First-principles data

Compound; Symmetry; Case; observed; Functional; Remark; Result
Ba2Ag2SeS2; C2/m; -; -; r2SCAN+rVV10 and r2SCAN; -; "strongest infrared line 144 cm-1; strongest infrared line's intensity 491 km/mol; total infrared intensity 1761 km/mol; highest polar longitudinal frequency 277 cm-1"
Sr5Ge2N6; C2/c, No. 15; -; -; r²SCAN; -; "rms displacement along one axis at 0 K (Sr) 0.044 Å; rms displacement along one axis at 0 K (Ge) 0.036 Å; rms displacement along one axis at 0 K (N) 0.061 Å"
Sr2(NO3)(OH)3; P-62m, No. 189; -; -; r²SCAN; -; "elastic constant (C11) 98.3 GPa; elastic constant (C12) 52.7 GPa; elastic constant (C13) 32.3 GPa; elastic constant (C33) 116 GPa; elastic constant (C44) 11.3 GPa"
Ba4CaMn2MoO12; R3m, No. 160; -; -; r2SCAN+U; -; "mean on site force constant (Ba) 80 N/m; mean on site force constant (Ca) 201 N/m; mean on site force constant (Mn) 474 N/m; mean on site force constant (Mo) 632 N/m; mean on site force constant (O) 188 N/m"
CoGa3; P42/mnm, No. 136; -; -; r2SCAN + spin-orbit coupling; The undoped crystal's own electrons and holes change the coefficient by 10 μV/K or more up to 10²¹ per cm³ at 300 K, up to 10²¹ at 600 K and up to 10²¹ at 900 K, and the second set's often at heavier doping and lower temperature too. Those values, of which some even have their sign reversed, hang on the overlap, and on giving electrons and holes the same relaxation time; "undoped conductivity over relaxation time (300 K) 130 ×10¹⁸ per Ω m s; undoped conductivity over relaxation time (600 K) 130 ×10¹⁸ per Ω m s; undoped conductivity over relaxation time (900 K) 130 ×10¹⁸ per Ω m s"
Sr2ZrO4; Pbam, No. 55; absolute temperature 600 K; -; r²SCAN; -; "lattice thermal conductivity 3.3 W/(m K); isotopically pure lattice thermal conductivity 3.3 W/(m K); lattice thermal conductivity in 100 nm grains 2.7 W/(m K); lattice thermal diffusivity 1.3 mm²/s; isochoric heat capacity 2.63 MJ/(m³ K); heat capacity weighted anharmonic linewidth percent of frequency 7.1"
Ge2TeSe; R3m, No. 160; -; Ge2TeSe (alloy, R3m): bulk modulus 43 GPa (synchrotron powder XRD in a diamond anvil cell); r2SCAN+rVV10; -; "highest mode slope 0.8 cm-1/GPa; highest mode Gruneisen parameter 0.10; least Gruneisen parameter of modes from 50 cm-1 -0.43; bulk modulus 26 GPa"
AgCuInGaTe4; I-4, No. 82; -; -; r2SCAN+rVV10; -; isochoric specific heat at 298 K 0.223 J/(g K)